[DFT-r2SCAN] O4 Si1 Zr1 (P-3m1, no. 164): V/N = 22.4 Å3/atom [experiment: O4 Si1 Zr1 (I41/amd): volume = 10.90 Å³/atom (diffraction)]
[DFT (LDA)] Cd1 Ge2 O7 Sn1 (C2, no. 5), -2% uniaxial strain along [100]: effective mass of electrons = 0.24 m₀
[DFT (LDA)] ordered Ga0.875Al0.125N (Cm, no. 8), -0.5% uniaxial strain along [010]: effective mass of electrons = 0.18 m₀
[r2SCAN+SOC] ordered Sn0.2Si0.8 (C2/m, no. 12): transverse acoustic velocity v_T in polycrystalline form = 4.056 km/s, Debye temperature from elastic wave velocities = 472.2 K
[r2SCAN+SOC] La1 Ru3 Si2 (P6/mmm, no. 191) (remark: doubtful: it relaxed to a cell whose proportions differ from the given one's by over 8%): V/N = 16.7 Å3/atom [experiment: La1 Ru3 Si2 (P63/m): volume = 16.55 Å³/atom (diffraction)]
[DFT-PBE] Ru2 Ta1 Ti1 (P4/mmm, no. 123), +1% uniaxial strain along [001]: V/N = 15.3 Å3/atom
[PET-OMat-S (machine-learned potential)] Au3Cu5Sn8 (Pm), +2% uniaxial strain along [001]: V/N = 21.2 Å3/atom
[DFT-PBE] B6 Ga3 Ni20 (Fm-3m, no. 225): unit-cell parameter a = 10.49 Å